At the GGA-PBEsol level, ordered Ge$_{0.5}$Si$_{0.5}$O$_2$ (space group C222$_1$, no. 20) shows a mass density of 3.126 g/cm³, a mean nearest-neighbour (NN) spacing of 1.648 angstrom, a unit cell dimension a of 7.065 angstrom, a lattice constant b of 7.070 angstrom, a lattice parameter c of 7.007 angstrom and an average bond length from Ge to its 4 closest atoms of 1.744 angstrom.
According to GGA-PBE, Sn$_2$Au$_2$NiAg (space group Cmcm, no. 63) has a mass density of 11.15 g/cm³, a mean nearest-neighbour (NN) spacing of 2.754 angstrom, a unit cell dimension a of 12.88 angstrom, a lattice constant b of 6.315 angstrom, a lattice parameter c of 5.843 angstrom and an average bond length from Ni to its 12 closest atoms of 2.850 angstrom.
According to GGA-PBEsol, α-CsHF$_2$ (space group I4/mcm, no. 140) has a mass density of 3.985 g/cm³, a mean nearest-neighbour (NN) spacing of 1.627 angstrom, a unit cell dimension a of 6.103 angstrom, a lattice parameter c of 7.693 angstrom and an average bond length from Cs to its 8 closest atoms of 3.062 angstrom. In the lab, CsHF2 (I4/mcm) shows a density of 3.86 g/cm³ and a = 6.14, c = 7.84 Å (α, 313 K).
At the r²SCAN level, HfZrGeTiO$_8$ (space group I$\bar{4}$, no. 82) shows a mass density of 6.930 g/cm³, a mean nearest-neighbour (NN) spacing of 1.926 angstrom, a unit cell dimension a of 4.962 angstrom, a lattice parameter c of 10.09 angstrom, an average bond length from Zr to its 4 closest atoms of 2.064 angstrom and an average bond length from Ge to its 4 closest atoms of 1.773 angstrom.
According to GGA-PBE, Ba$_4$H$_3$FCl$_4$ (space group I$\bar{4}$2m, no. 121) has a mass density of 4.129 g/cm³, a mean nearest-neighbour (NN) spacing of 2.869 angstrom, a unit cell dimension a of 6.269 angstrom, a lattice parameter c of 14.60 angstrom, an average bond length from F to its 4 closest atoms of 2.672 angstrom and an average bond length from H to its 4 closest atoms of 2.681 angstrom.
According to r²SCAN, wurtzite-derived WZn$_3$N$_4$ has a mass density of 7.392 g/cm³, a mean nearest-neighbour (NN) spacing of 1.932 angstrom, a unit cell dimension a of 6.524 angstrom, a lattice constant b of 5.646 angstrom, a lattice parameter c of 5.318 angstrom and an average bond length from W to its 4 closest atoms of 1.878 angstrom. In experiments on it, a = 6.56, b = 5.681, c = 5.324 Å (synchrotron powder XRD, on the paper's own axes).
At the GGA-PBEsol level, Ge2Sn4S3Se3 (space group P2/m) shows a mass density of 5.658 g/cm³, a mean nearest-neighbour (NN) spacing of 2.832 angstrom, a unit cell dimension a of 6.994 angstrom, a lattice constant b of 4.035 angstrom, a lattice parameter c of 9.912 angstrom and a lattice angle β of the conventional cell of 90.07 °.
At the GGA-PBEsol level, Si$_7$C (space group P$\bar{4}$3m, no. 215) shows a mass density of 2.519 g/cm³, a mean nearest-neighbour (NN) spacing of 2.122 angstrom, a unit cell dimension a of 5.162 angstrom, an average bond length from C to its 4 closest atoms of 2.001 angstrom and an average bond length from Si to its 4 closest atoms of 2.278 angstrom.
At the GGA-PBE level, Ga$_3$ScZn$_2$O$_8$ (space group R$\bar{3}$m, no. 166) shows a mass density of 5.464 g/cm³, a mean nearest-neighbour (NN) spacing of 2.014 angstrom, a unit cell dimension a of 6.017 angstrom, a lattice parameter c of 14.91 angstrom, an average bond length from Ga to its 6 closest atoms of 2.030 angstrom and an average bond length from Sc to its 6 closest atoms of 2.100 angstrom.
At the PBE+D3(BJ) level, LuCl3 (space group C2/m) shows a mass density of 4.059 g/cm³, a mean nearest-neighbour (NN) spacing of 2.594 angstrom, a unit cell dimension a of 6.678 angstrom, a lattice constant b of 11.53 angstrom, a lattice parameter c of 6.375 angstrom and a lattice angle β of the conventional cell of 110.3 °. As measured, it has a density of 3.98 g/cm³ and a = 6.7, b = 11.607, c = 6.396 Å (powder, synchrotron X-ray diffraction, on the paper's own axes).
At the GGA-PBE level, SnMgSe$_2$ (space group P4/mmm, no. 123) shows a mass density of 5.046 g/cm³, a mean nearest-neighbour (NN) spacing of 2.914 angstrom, an average bond length from Sn to its 6 closest atoms of 2.915 angstrom and an average bond length from Mg to its 6 closest atoms of 2.915 angstrom.
At the GGA-PBEsol level, NbHfV2O8 (space group C222, orthorhombic) shows a mass density of 5.732 g/cm³, a mean nearest-neighbour (NN) spacing of 1.953 angstrom, a unit cell dimension a of 5.441 angstrom, a lattice constant b of 9.814 angstrom, a lattice parameter c of 5.439 angstrom and an average bond length from Hf to its 6 closest atoms of 2.049 angstrom.
According to GGA-PBEsol, Sb$_3$AlGa$_2$P$_2$As$_4$ (space group Cm, no. 8) has a mass density of 5.257 g/cm³, a mean nearest-neighbour (NN) spacing of 2.484 angstrom, a unit cell dimension a of 15.25 angstrom, a lattice constant b of 3.999 angstrom, a lattice parameter c of 9.706 angstrom and a lattice angle β of the conventional cell of 107.6 °.
At the GGA-PBEsol level, SnZrHf$_2$O$_8$ (space group P1, no. 1) shows a mass density of 8.299 g/cm³, a mean nearest-neighbour (NN) spacing of 2.041 angstrom, a unit cell dimension a of 5.104 angstrom, a lattice constant b of 5.125 angstrom, a lattice parameter c of 5.365 angstrom and an average bond length from Zr to its 7 closest atoms of 2.159 angstrom.
According to PBE+D3(BJ), Ti$_4$S$_4$Te$_3$Se (space group P3m1, no. 156) has a mass density of 5.093 g/cm³, a mean nearest-neighbour (NN) spacing of 2.501 angstrom, a unit cell dimension a of 6.959 angstrom, a lattice parameter c of 6.074 angstrom, an average bond length from Se to its 3 closest atoms of 2.562 angstrom and an average bond length from Te to its 3 closest atoms of 2.779 angstrom.
According to GGA-PBEsol, Ag$_3$Ni (space group Pm$\bar{3}$m, no. 221) has a mass density of 10.55 g/cm³, a mean nearest-neighbour (NN) spacing of 2.771 angstrom, a unit cell dimension a of 3.919 angstrom, an average bond length from Ni to its 12 closest atoms of 2.771 angstrom and an average bond length from Ag to its 12 closest atoms of 2.771 angstrom.
According to LDA, SiSe$_2$ (space group Fdd2, no. 43) has a mass density of 3.969 g/cm³, a mean nearest-neighbour (NN) spacing of 2.276 angstrom, a unit cell dimension a of 11.89 angstrom, a lattice constant b of 22.75 angstrom, a lattice parameter c of 6.907 angstrom and an average bond length from Si to its 4 closest atoms of 2.281 angstrom. Measurements on SiSe2 (Ibam) find a density of 3.65 g/cm³.
At the GGA-PBE level, V$_2$NbWO$_8$ (space group Pmmm, no. 47) shows a mass density of 6.334 g/cm³, a mean nearest-neighbour (NN) spacing of 1.979 angstrom, a unit cell dimension a of 2.920 angstrom, a lattice constant b of 6.701 angstrom, a lattice parameter c of 6.787 angstrom and an average bond length from V to its 6 closest atoms of 2.012 angstrom.
At the GGA-PBEsol level, Cs3SnPb2Br9 (space group P-3m1) shows a mass density of 4.610 g/cm³, a mean nearest-neighbour (NN) spacing of 3.144 angstrom, a unit cell dimension a of 8.246 angstrom, a lattice parameter c of 10.10 angstrom, an average bond length from Pb to its 6 closest atoms of 2.935 angstrom and an average bond length from Sn to its 6 closest atoms of 2.877 angstrom.
At the GGA-PBE level, Ca2HfZrS6 (space group R3) shows a mass density of 3.770 g/cm³, a mean nearest-neighbour (NN) spacing of 2.600 angstrom, a unit cell dimension a of 6.795 angstrom, a lattice parameter c of 17.92 angstrom, an average bond length from Zr to its 6 closest atoms of 2.592 angstrom and an average bond length from Hf to its 6 closest atoms of 2.566 angstrom.
At the PBE+D3(BJ) level, Ti2WMoSe4Te3S (space group Pm) shows a mass density of 7.088 g/cm³, a mean nearest-neighbour (NN) spacing of 2.541 angstrom, a unit cell dimension a of 5.974 angstrom, a lattice constant b of 3.308 angstrom, a lattice parameter c of 13.12 angstrom and a lattice angle β of the conventional cell of 90.18 °.
According to GGA-PBE, SiTe$_2$ (space group I$\bar{4}$2d, no. 122) has a mass density of 4.458 g/cm³, a mean nearest-neighbour (NN) spacing of 2.545 angstrom, a unit cell dimension a of 6.501 angstrom, a lattice parameter c of 9.986 angstrom and an average bond length from Te to its 2 closest atoms of 2.545 angstrom. When SiTe2 (CdI2 type, P-3m1) is measured, the density is 4.39 g/cm³ (pycnometry).
At the GGA-PBE level, ScAlO3 (space group R-3c) shows a mass density of 4.108 g/cm³, a mean nearest-neighbour (NN) spacing of 1.929 angstrom, a unit cell dimension a of 5.161 angstrom, a lattice parameter c of 12.61 angstrom and an average bond length from Sc to its 3 closest atoms of 2.035 angstrom. Experimentally, ScAlO3 (perovskite, Pnma) has a density of 4.28 g/cm³.
At the PBE+D3(BJ) level, Ta$_2$SeS$_4$ (space group C2/m, no. 12) shows a mass density of 6.746 g/cm³, a mean nearest-neighbour (NN) spacing of 2.433 angstrom, a unit cell dimension a of 15.63 angstrom, a lattice constant b of 3.377 angstrom, a lattice parameter c of 5.564 angstrom and a lattice angle β of the conventional cell of 107.5 °.
According to GGA-PBEsol, Cd2ZnHgSSe3 (space group Pm) has a mass density of 6.077 g/cm³, a mean nearest-neighbour (NN) spacing of 2.489 angstrom, a unit cell dimension a of 6.824 angstrom, a lattice constant b of 4.178 angstrom, a lattice parameter c of 7.283 angstrom and a lattice angle β of the conventional cell of 90.07 °.
At the GGA-PBE level, BaSr3F4Cl4 (space group I4mm) shows a mass density of 3.993 g/cm³, a mean nearest-neighbour (NN) spacing of 2.738 angstrom, a unit cell dimension a of 6.003 angstrom, a lattice parameter c of 14.26 angstrom, an average bond length from Ba to its 4 closest atoms of 2.672 angstrom and an average bond length from Sr to its 4 closest atoms of 2.523 angstrom.
At the LDA level, Hf2O2STe (space group P21) shows a mass density of 9.500 g/cm³, a mean nearest-neighbour (NN) spacing of 2.261 angstrom, a unit cell dimension a of 5.760 angstrom, a lattice constant b of 5.748 angstrom, a lattice parameter c of 5.795 angstrom and a lattice angle β of the conventional cell of 91.76 °.
According to GGA-PBEsol, Sn$_2$ZrGeO$_8$ (space group Pm, no. 6) has a mass density of 6.279 g/cm³, a mean nearest-neighbour (NN) spacing of 1.996 angstrom, a unit cell dimension a of 4.706 angstrom, a lattice constant b of 3.148 angstrom, a lattice parameter c of 9.447 angstrom and a lattice angle β of the conventional cell of 90.83 °.
At the GGA-PBE level, SnGeSb$_2$Te$_3$Se$_2$ (space group Cm, no. 8) shows a mass density of 5.684 g/cm³, a mean nearest-neighbour (NN) spacing of 2.798 angstrom, a unit cell dimension a of 13.71 angstrom, a lattice constant b of 6.028 angstrom, a lattice parameter c of 9.647 angstrom and a lattice angle β of the conventional cell of 134.4 °.
According to GGA-PBEsol, SnHfGeSiO$_8$ (space group Imm2, no. 44) has a mass density of 6.932 g/cm³, a mean nearest-neighbour (NN) spacing of 1.864 angstrom, a unit cell dimension a of 6.454 angstrom, a lattice constant b of 6.465 angstrom, a lattice parameter c of 6.038 angstrom and an average bond length from Sn to its 6 closest atoms of 2.052 angstrom.
According to GGA-PBEsol, PtAuSn3Ge5 (space group P1) has a mass density of 9.082 g/cm³, a mean nearest-neighbour (NN) spacing of 2.650 angstrom, a unit cell dimension a of 6.102 angstrom, a lattice constant b of 6.167 angstrom, a lattice parameter c of 6.190 angstrom and an average bond length from Sn to its 4 closest atoms of 2.829 angstrom.
According to GGA-PBE, LiNaCO$_3$ (space group C2/m, no. 12) has a mass density of 2.172 g/cm³, a mean nearest-neighbour (NN) spacing of 1.594 angstrom, a unit cell dimension a of 8.569 angstrom, a lattice constant b of 5.485 angstrom, a lattice parameter c of 6.123 angstrom and a lattice angle β of the conventional cell of 107.2 °.